DFT results

* Nb₃Ru₂Al₇ [Fmmm], -1.5% equibiaxial strain in (100), other strain components zero: SCAN density of states within about 0.4 eV of the Fermi level 0.633 states/eV per atom
* Fe₂NiNO [I4mm], -2.4% equibiaxial strain in (100), other strain components zero: PBE mean distance to the nearest neighbour 1.906 Å, shortest distance from Fe to its first shell of neighbours 1.957 Å, longest distance from Fe to its first shell of neighbours 2.063 Å
* NiSi [Pmmn]: PBE density of states within about 0.2 eV of the Fermi level 0.288 states/eV per atom, mean Fermi velocity 5.595 10⁵ m/s
* Sb2SiO5 [Cmc21]: PBE0@PBE theoretical band gap 4.57 eV
* Zn5S4Se [R3m]: MACE-MPA-0 (machine-learned potential) (remark: without LO-TO splitting) highest zone-center phonon 311 cm⁻¹
* Cs₃Co₂F₉ [P6₃/mmc]: r²SCAN largest spin moment on one atom 3.190 μB
* Zr3Ge3N8 [R3]: PET-OMat-S (machine-learned potential) lowest optical phonon at the zone centre (negative if imaginary) 90.51 cm⁻¹
* KSnSb [P6₃mc]: GW (G0W0@PBE) theoretical band gap 0.43 eV; vs experimental value: optical gap = 0.54 eV (from a Tauc plot for an indirect gap, at an unstated temperature, by diffuse reflectance)
* SnZnO2 [P3m1]: PBE volume 16.6 Å³ per atom
* L10 TiGa [P4/mmm], +2.4% uniaxial deformation along [001], cell otherwise fixed: PBEsol theoretical band gap 0.00 eV
* CdHgSe₂ [R3m]: PBE volume 30.4 Å³ per atom
* cubic KMnF₃: PBEsol+U magnetic moment 0.00 μB per atom
* Au2AsPO8 [C2]: PBE0@PBE theoretical band gap 4.24 eV
* Ti4Pt3NiGe4 [R3m]: optB88-vdW electron effective mass 2.31 electron masses
* NbAsI [Cm], uniaxially strained by -4.5% along [100]: PET-OMat-S (machine-learned potential) energy relative to the unstrained cell 7.489 meV/atom, uniaxial stress, positive in tension -1.452 GPa
* PbSiGe₂ [R3m], uniaxially strained by -1% along [11̄00]: PBEsol density of states within about 0.2 eV of the Fermi level 0.148 states/eV per atom, energy relative to the unstrained cell 0.657 meV/atom, uniaxial stress, positive in tension -0.711 GPa
* Nb₂Mo₂S₅Se₃, 2D sheet, +2% equibiaxial in-plane strain: PBE density of states within about 0.2 eV of the Fermi level 0.523 states/eV per atom, energy relative to the unstrained cell 9.475 meV/atom, mean in-plane stress, positive in tension 2.500 N/m
* TiHf₂S₄Se₂, 2D sheet: HSE06 theoretical smallest direct gap 1.178 eV
* Hg₅Se₂Te₃ [R3m], ε_biax = +3% in the (001) plane: SevenNet-l3i5 (machine-learned potential) (remark: without LO-TO splitting) highest zone-center phonon 147 cm⁻¹
* Li₄CaSe₂I₂ [P4/mmm]: PBEsol (remark: without LO-TO splitting) highest zone-center phonon 438 cm⁻¹
* Co₂Ag₂AlAs [P3m1]: PET-OMat-S (machine-learned potential) bulk modulus 91 GPa
* AlSc₂GaN₄ [C2/m]: PBEsol volume 10.0 Å³ per atom
* WMo₃Se₄Te₄ [Imm2], ε_biax = +1.5% in the (010) plane: rVV10 longest distance from W to its first shell of neighbours 2.778 Å, strain normal to the (010) plane -0.843 %
* CsAuO₂ [Cmcm]: PBE theoretical smallest direct gap 1.723 eV